First-principles data

Within GAM, AgAuIn2S4 [I-4, #82] (remark: without LO-TO splitting) is found to have a maximum zone-center phonon frequency (no LO-TO splitting) of 296 cm^-1.
fluorite-type platinum dialuminide ([111] axis strained by +2.4%, remaining dimensions unchanged) was studied in MEAM (force field) (remark: without LO-TO splitting), where its maximum zone-center phonon frequency (no LO-TO splitting) equals 383 cm^-1.
Within DFT (PBEsol), CsErS2 [R-3m, #166] (under biaxial strain of +2.4% in the (0001) plane, other dimensions fixed) (remark: without LO-TO splitting) is found to have a maximum zone-center phonon frequency (no LO-TO splitting) of 245 cm^-1.
Within hybrid DFT (HSE06), SrAsH [P2_1/m, #11] (under biaxial strain of +1.6% in the (010) plane, other dimensions fixed) (remark: without LO-TO splitting) is found to have a maximum zone-center phonon frequency (no LO-TO splitting) of 2004 cm^-1.
Within HSEsol, fluorite-type iron disilicide (-0.5% (111) biaxial strain) (remark: without LO-TO splitting) is found to have a maximum zone-center phonon frequency (no LO-TO splitting) of 343 cm^-1.
ScNb2Zn [P4/mmm, #123] was studied in HISS (remark: without LO-TO splitting), where its maximum zone-center phonon frequency (no LO-TO splitting) equals 261 cm^-1.
Within hybrid DFT (HSE06), MoSe3 (molybdenum triselenide) [Imma, #74] (remark: without LO-TO splitting) is found to have a maximum zone-center phonon frequency (no LO-TO splitting) of 284 cm^-1.
HfRhPt [Imm2, #44] was studied in PET-OMAD-S (machine-learned potential) (remark: without LO-TO splitting), where its maximum zone-center phonon frequency (no LO-TO splitting) equals 176 cm^-1.
Cd2HgZnTe4 [P3m1, #156] was studied in DFT (r2SCAN) (remark: without LO-TO splitting), where its maximum zone-center phonon frequency (no LO-TO splitting) equals 177 cm^-1.
Within DFT (PBEsol), Hf2S (dihafnium sulfide) [P6_3/mmc, #194] (+2.4% (10-10) biaxial strain) (remark: without LO-TO splitting) is found to have a maximum zone-center phonon frequency (no LO-TO splitting) of 300 cm^-1.
Cd3Te2Cl2 [I2_13, #199] was studied in PBE0-1/3+SOC (remark: without LO-TO splitting), where its maximum zone-center phonon frequency (no LO-TO splitting) equals 195 cm^-1.
Within PET-OMat-S (machine-learned potential), Ag2Al7 [P-31m] (remark: without LO-TO splitting) is found to have a maximum zone-center phonon frequency (no LO-TO splitting) of 285 cm^-1.
ZnTlAlSe3Te [P1, #1] was studied in DFT (r2SCAN) (remark: without LO-TO splitting), where its maximum zone-center phonon frequency (no LO-TO splitting) equals 349 cm^-1.
Sr2Ir2AlSi [P4mm] (-4.5% biaxial strain in the (001) plane) was studied in hybrid DFT (HSE06) (remark: without LO-TO splitting), where its maximum zone-center phonon frequency (no LO-TO splitting) equals 407 cm^-1.
Within HSE03, WCu3 [Pm-3m] (on the lattice of WRu3) (remark: without LO-TO splitting) is found to have a maximum zone-center phonon frequency (no LO-TO splitting) of 175 cm^-1.
ZrRuPdSi2 [I-4m2, #119] was studied in SevenNet-0 (machine-learned potential) (remark: without LO-TO splitting), where its maximum zone-center phonon frequency (no LO-TO splitting) equals 482 cm^-1.
RbCsAg3AuAs2 [Cm] (on the lattice of RbCsAg3AuP2) was studied in DFT (PBEsol) (remark: without LO-TO splitting), where its maximum zone-center phonon frequency (no LO-TO splitting) equals 371 cm^-1.
Cr6AlGe [Pm-3, #200] (keeping the Mo6AlGe lattice) was studied in hybrid DFT (HSE06) (remark: without LO-TO splitting), where its maximum zone-center phonon frequency (no LO-TO splitting) equals 367 cm^-1.
La6Cu2SiGeSe14 [P3, #143] ([1-100] axis strained by -3.6%, remaining dimensions unchanged) was studied in DFT (r2SCAN) (remark: without LO-TO splitting), where its maximum zone-center phonon frequency (no LO-TO splitting) equals 439 cm^-1.
CsLuO2 [P6_3/mmc, #194] was studied in DFT (PBEsol) (remark: without LO-TO splitting), where its maximum zone-center phonon frequency (no LO-TO splitting) equals 476 cm^-1.
Experiment gives Ga2O3 (C2/m) a highest zone-centre phonon of 766.9 cm⁻¹ (monoclinic beta, single crystal, 293 K, polarized micro-Raman). beta-gallium oxide was studied in DFT (PBEsol) (remark: without LO-TO splitting), where its maximum zone-center phonon frequency (no LO-TO splitting) equals 733 cm^-1.
WCu4Al3 [I4/mmm, #139] was studied in SevenNet-l3i5 (machine-learned potential) (remark: without LO-TO splitting), where its maximum zone-center phonon frequency (no LO-TO splitting) equals 328 cm^-1.
Ba2RuZnN [P4/mmm, #123] was studied in DFT (r2SCAN) (remark: without LO-TO splitting), where its maximum zone-center phonon frequency (no LO-TO splitting) equals 647 cm^-1.
Within optPBE-vdW, Kr (krypton) [Pm-3n, #223] (at a pressure of 3 GPa) (remark: without LO-TO splitting) is found to have a maximum zone-center phonon frequency (no LO-TO splitting) of 147 cm^-1.